Simulation summary

monoclinic Mn4Nb2O13 (space group C2/m); hybrid DFT (HSE06); calculated Eg: 1.47 eV
rhombohedral LaAlO3 (space group R-3c); hybrid DFT (HSE06); calculated Eg: 5.31 eV; vs lab value: band gap = 5.6 eV (single crystal, optical measurement)
monoclinic LuAlB2O6 (space group C2/c); DFT (PBE); calculated Eg: 6.02 eV
trigonal LiSrMgN2 (space group P3m1); r2SCAN+rVV10; calculated Eg: 0.00 eV